[DFT-PBE] BaSiO3 [Amm2, #38], -1% (001) biaxial strain: calculated smallest direct gap = 3.675 eV
[DFT (LDA)] SnHfPb2O6 [P4/mmm, #123]: calculated smallest direct gap = 2.321 eV
[DFT-PBEsol] ordered Mg0.5Zn0.5O [P3m1, #156], -2% (10-10) biaxial strain: calculated smallest direct gap = 2.341 eV [experimental value: Mg0.5Zn0.5O (alloy, P63mc): band gap 4.5 eV (film)]
[PBE0] Sc2AlN3 [I4/mmm, #139]: calculated smallest direct gap = 2.228 eV
[HSE06@PBE] Ge5SiN8 [R-3m], -2% biaxial strain in the (10-10) plane: calculated smallest direct gap = 3.415 eV
[DFT-r2SCAN] ordered Mg0.75Cd0.25Te [P-43m, #215], shear strain of +2.25% between the [001] and [110] directions: calculated smallest direct gap = 2.245 eV [experimental value: Mg0.75Cd0.25Te (alloy, F-43m): band gap 2.8 eV (film)]
[DFT-HSE06] ordered InTe0.5Se0.5, 2D slab, ε_biax = +1% in plane: calculated smallest direct gap = 2.008 eV
[PBE0@PBE] SnRb2O2 [P212121, #19], (001) plane strained biaxially by -1.5%, remaining dimensions unchanged: calculated smallest direct gap = 3.860 eV